Formula  Symmetry  Case  Theory  Remark  Result  measured
SnSe  P63/mmc  -  PBEsol  -  mean density of states in a window of roughly ±0.2 eV centred on EF 0.212 states/eV per atom; average electron speed at the Fermi level 6.420 10⁵ m/s  -
hexagonal trisodium antimonide  P6₃/mmc  -  HSE06@PBE  -  calculated VBM–CBM gap 1.02 eV  band gap = 1.1 eV (α)
In₂Ga₂AlAs₅  R3m  +1% axial strain in the [1-100] direction  PBE  -  average volume per atom 26.1 Å³ per atom  -
V2N  I41/amd  +1.12% shear strain between [110] and [001]  MACE-MPA-0 (machine-learned potential)  -  strain-induced change in total energy 0.238 meV atom⁻¹; shear stress component 0.655 GPa  -
ordered WSe₁.₂₅Te₀.₇₅  Cm  shear strain of +5.4% between the [100] and [010] directions  PBE+D3(BJ)  -  strain-induced change in total energy 5.186 meV atom⁻¹; shear stress component 1.338 GPa  -
ordered Na₀.₅Li₀.₅Te  P6₃/mmc  -  r2SCAN+D3(BJ)  -  calculated VBM–CBM gap 0.24 eV  -
ordered Ge₀.₄Si₀.₆O₂  C2  (001) plane strained biaxially by -0.5%  PBE  -  lattice constant a 10.51 Å; b lattice parameter 10.21 Å; c 7.898 Å; D_calc 1.995 g cm⁻³; nearest-neighbor distance averaged over all atoms 1.656 Å; shortest Si–neighbor distance in the first coordination shell 1.616 Å  -
Sn₂HfTe₄Se₂  -  2D sheet  PBEsol  -  calculated VBM–CBM gap 0.00 eV  -
tin monocarbide  R3m  -  PBEsol  -  mean density of states in a window of roughly ±0.2 eV centred on EF 0.087 states/eV per atom  -
CsKH₆SnO₆  R3  (0001) plane strained biaxially by +3%  r2SCAN  doubtful  mh* (harmonic average over directions) 3.511 mₑ  -
ScInN2  P4/mmm  -  PBE+D3(BJ)-ATM  -  average electron effective mass 0.11 mₑ  -
ordered Pb₃P₀.₅As₁.₅  R-3m  (0001) plane strained biaxially by +0.5%  LAK  doubtful: the k-mesh, or the interpolation on it, may be too coarse  D(EF) 0.090 states/eV per atom  -
palladium dibromide  R-3m  -  LDA  -  average volume per atom 22.0 Å³ per atom  PdBr2 (C2/c): volume = 27.39 Å³/atom (diffraction)
D019 V₃Sn  P6₃/mmc  P = 8 GPa  LDA  -  mean density of states in a window of roughly ±0.2 eV centred on EF 1.379 states/eV per atom  -
ordered Mg₀.₅Zn₀.₅O  P-6m2  (10-10) plane strained biaxially by -1.5%  PBEsol  -  lowest Γ-point phonon frequency excluding acoustic modes (imaginary reported as negative) 197.0 1/cm; mean clamped-ion dielectric constant 3.892; polarization-averaged long-wavelength refractive index 1.973  -
rhombohedral Sb  R-3m  at 8 GPa  MACE-MPA-0 (machine-learned potential)  doubtful; without LO-TO splitting  highest phonon wavenumber at q = 0 (without LO–TO splitting) 80 1/cm  Sb (R-3m) at ambient pressure: highest zone-centre phonon = 155.8 cm⁻¹ (single crystal, 7 K, femtosecond pump-probe reflectivity)
cadmium gallium oxide spinel  -  -  PBEsol  -  E_f -1.74 eV/atom  formation enthalpy = -1355 kJ/mol (298 K)
W₂TiMoO₈  Cm  -  revTPSS  doubtful: it includes the strain energy of another functional's geometry  E_f -2.01 eV/atom  -
TiHf₂CN₂  P-3m1  -  PET-OMat-S (machine-learned potential)  -  C44 172.8 GPa; VRH Poisson's ratio 0.227; vL (polycrystal) 6.528 km s⁻¹; vt (polycrystal) 3.879 km s⁻¹; elastic Debye temperature θD 569.6 K  -
β-pearl ash  -  +0.5% axial strain in the [010] direction  PBE  -  calculated lowest direct bandgap 3.761 eV  -
Sc3B2N5  C2/m  -  PET-OMAD-S (machine-learned potential)  -  lowest Γ-point phonon frequency excluding acoustic modes (imaginary reported as negative) -483.2 1/cm  -
AgIn4  Ccce  -  MACE-MPA-0 (machine-learned potential)  -  E_f 0.00 eV/atom  -
Cr₃MnSi₄  R3  (0001) plane strained biaxially by +1.6%  PBE  -  mean density of states in a window of roughly ±0.2 eV centred on EF 0.824 states/eV per atom; spin polarisation of the electronic states near the Fermi level 9.19 %; maximum spin magnetic moment on a single atom 1.169 μ_B  -
vacancy-ordered double perovskite cesium hexachlorostannate(IV)  -  -  PBE  -  lowest Γ-point phonon frequency excluding acoustic modes (imaginary reported as negative) 37.10 1/cm  -